First-principles data

Task: estimate the SCAN+rVV10 result for In3CuP2Te2 in P-4m2 (remark: doubtful: it includes the strain energy of another functional's geometry).
Answer: formation energy -0.28 eV per atom

Task: estimate the MACE-MPA-0+D3(BJ) (machine-learned potential) result for Zn3CdMg2Se6 in P3m1.
Answer: formation energy -0.84 eV per atom

Q: What does rMS-RPBEl give for Ag3Pt in Pm-3m?
A: The formation energy is 0.03 eV per atom.

Task: estimate the r2SCAN+D3(BJ)-ATM result for barium hafnium sulfide in R-3c.
Answer: formation energy -2.23 eV per atom

Q: What does DFT (PBEsol) give for PtGe in P4/nmm?
A: The formation energy is -0.43 eV per atom.
As measured, PtGe (Pnma) has a formation enthalpy of -90.79 kJ/mol (direct synthesis calorimetry).

Task: estimate the rMS-RPBEl result for TiMgCs2Te4 in I-42m.
Answer: formation energy -0.91 eV per atom

Task: estimate the HSE06 hybrid DFT result for Sr4ZnS5 in I4/mmm.
Answer: formation energy -1.89 eV per atom

Q: What does DFT (PBEsol) give for CuNi2Ta in P4/mmm?
A: The formation energy is -0.12 eV per atom.

Q: What does SCAN+rVV10 give for WNbVC3 in I4mm (remark: doubtful: it includes the strain energy of another functional's geometry)?
A: The formation energy is -0.27 eV per atom.

Task: estimate the r2SCAN+SOC result for RuTa in Pnma.
Answer: formation energy -0.29 eV per atom

Q: What does WC give for CdLiNaO2 in P3m1 (remark: doubtful: it includes the strain energy of another functional's geometry)?
A: The formation energy is -1.36 eV per atom.

Q: What does PET-OMAD-S (machine-learned potential) give for Ga4AlN5 in R3m?
A: The formation energy is -0.78 eV per atom.